At the r²SCAN+rVV10 level, sylvanite AgAuTe$_4$ (remark: only rough, in a semimetal) shows an intermediate principal plasma energy normalized to the largest of 0.97.

In the lab, SnO2 (P42/mnm) shows a band gap of 3.6 eV (300 K, optical). In the lab, SnO2 (tetragonal, P42/mnm) shows a density of 7 g/cm³. According to HSE06, trigonal SnO$_2$ (space group P3$_1$21) has a calculated smallest direct gap of 3.75 eV, a crystal density of 4.53 g/cc and an E$_{hull}$ (compound itself excluded from the hull) of 355 meV/atom.

According to r²SCAN+rVV10, orthorhombic Ac$_3$Mg$_2$Zn$_9$ (space group Immm) has a crystal density of 7.31 g/cc, an E$_{hull}$ (compound itself excluded from the hull) of 15 meV/atom, an E$_{coh}$ of 2.44 eV atom⁻¹ and a DOS(E$_F$) of 0.55 per eV per atom.

According to r2SCAN, monoclinic Pd$_2$InAs (space group P2$_1$/c) has a net spin moment of 0.00 μ_B/atom.

According to an optimally tuned hybrid (PBE-based), monoclinic In$_3$AsS$_3$ (space group Cm) has a tuned fraction of short-range exact exchange of 29.8 % and a Wannier spread Ω of the orbital used for tuning of 1.94 Å².

At the HSE06 level, Ca3Bi2O (space group Cmcm) shows a crystal density of 5.70 g/cc and an E$_{hull}$ (compound itself excluded from the hull) of 29 meV/atom.

At the r2SCAN level, Mg3CdS4 (space group P-43m) shows a formation energy of -1.44 eV atom⁻¹.

According to r2SCAN, orthorhombic RbAg$_3$In$_2$ (space group Cmcm) has a formation energy of -0.09 eV atom⁻¹.

At the anisotropic Eliashberg theory in r²SCAN level, Sc5Se7 (space group C2/m) shows an anisotropic Eliashberg T$_c$ (r2SCAN) of 0.0 K.

At the r2SCAN level, hexagonal BaAg$_3$Cd$_2$ (11$\bar{2}$0) (space group P6/mmm) shows an E$_{surf}$ of 0.70 J/m2.

At the a symmetry test for polarity (on r²SCAN+rVV10's structure) level, chalcopyrite Ga$_{0.5}$Al$_{0.5}$As (space group I$\bar{4}$2d) shows a theoretical polarization switching field of 0 MV/cm.

According to r2SCAN, orthorhombic Cu$_2$CdIn$_2$Se$_5$ (041) (space group C222$_1$) has an E$_{surf}$ of 0.43 J/m2.

According to HSE06, tetragonal Ga$_4$GeAs$_2$Te (space group I$\bar{4}$2m) has a calculated E$_g$ of 1.01 eV.

At the r2SCAN level, orthorhombic TbScS$_3$ (space group Pnma) shows a volume of 21.4 A^3/atom.

According to r2SCAN, monoclinic LaGaTe$_2$ (space group P2$_1$/m) has a crystal density of 6.43 g/cc, an E$_{hull}$ (compound itself excluded from the hull) of 39 meV/atom and an E$_{coh}$ of 4.08 eV atom⁻¹.

At the an optimally tuned hybrid (PBE-based) level, BaSbF5 (space group Pbcm) shows a tuned fraction of short-range exact exchange of 47.7 % and a Wannier spread Ω of the orbital used for tuning of 4.09 Å².

According to Boltzmann equation in PET-OMat, on a structure that the potential relaxed and DFT didn't, monoclinic Li$_2$Cr$_2$TiO$_6$ (space group C2/m) (temperature: 300) has an average phonon linewidth-to-frequency ratio at 300 K from the Boltzmann transport equation with a machine-learned interatomic potential of 8.25 %.

According to r2SCAN, mu-Ta$_7$Fe$_6$ has a hyperbolic bandwidth of 0.00 eV, a chroma √(a*² + b*²) of 3, a CIE 1976 lightness (L*) of 82, an a* (+ red, − green) of 0.00, a CIE 1976 colour parameter b* of 3 and a lowest plasma energy ħω_p over all polarisations of 1.48 eV.

At the HSE06 level, tetragonal Sr$_2$GaNbO$_6$ (space group I4/m) shows a maximum directional lattice thermal conductivity κ$_{lat}$ at T = 300 K (BTE with HSE06 force constants) of 4.51 W m⁻¹ K⁻¹.

At the PBEsol level, DyAuIn (space group P-62m) (remark: 4f moments left out) shows a net spin moment of 0.00 μ_B/atom.

Experiment gives Sb2Te3 (R-3m) a volume of 31.97 Å³/atom (302 K, diffraction). At the r²SCAN+rVV10 level, rhombohedral Sb$_2$Te$_3$ shows a volume of 32.8 A^3/atom.

According to r²SCAN+rVV10, SbSiSe (space group P-1) has a bulk modulus B of 20 GPa.

At the PET-MAD, in a cluster expansion on structures that the potential relaxed and DFT didn't level, monoclinic MgZn$_2$Te$_3$ (space group Cc) (pair: Mg Zn) (remark: not scaled to DFT) shows an antisite defect fraction x$_{AS}$(1000 K) from a DFT-scaled MLFF cluster expansion of 66.7 % and an E$_{ord}$ (MLIP-CE, scaled to DFT) of 0.0 meV/atom.

According to r2SCAN, monoclinic Hf$_5$NbN$_6$ (space group C2/m) has a crystal density of 12.89 g/cc, an E$_{hull}$ (compound itself excluded from the hull) of 43 meV/atom, an E$_{coh}$ of 7.36 eV atom⁻¹ and a DOS(E$_F$) of 0.26 per eV per atom.

According to r²SCAN+rVV10, tetragonal ordered Hf$_{0.5}$Ti$_{0.5}$N (110) (space group P4/mmm) has an E$_{surf}$ of 1.86 J/m2.

According to r²SCAN+rVV10, monoclinic Ba$_2$CaRh (space group C2/m) has a net spin moment of 0.00 μ_B/atom.

At the a fit to the RPA's screening (on r²SCAN's bands) level, monoclinic Rb$_3$AlO$_3$ (space group C2/m) shows an inverse screening length of 1.32 Å⁻¹.

At the r²SCAN, for the best-conducting or the mean polarisation level, tetragonal Fe$_6$RhGe (space group P4/mmm) shows a lowest plasmon energy ħω_p (highest-conductivity or averaged polarization) of 15.71 eV.

At the r²SCAN+rVV10 level, hexagonal Sr$_3$(BO$_3$)P (11$\bar{2}$4) (space group P6$_3$/mmc) shows an E$_{surf}$ of 1.04 J/m2.

At the r²SCAN+rVV10 level, hexagonal Hf$_3$N (space group P6$_3$22) shows a crystal density of 13.25 g/cc, an E$_{hull}$ (compound itself excluded from the hull) of -20 meV/atom, an E$_{coh}$ of 7.31 eV atom⁻¹ and a DOS(E$_F$) of 0.24 per eV per atom.

At the HSE06 level, monoclinic Mg$_5$CdO$_6$ (space group C2/m) shows a calculated smallest direct gap of 5.01 eV.

At the strained cells' levels (r²SCAN, without spin-orbit coupling) level, monoclinic PS$_2$ (space group P2$_1$) shows an electron DP constant of 1.6 eV.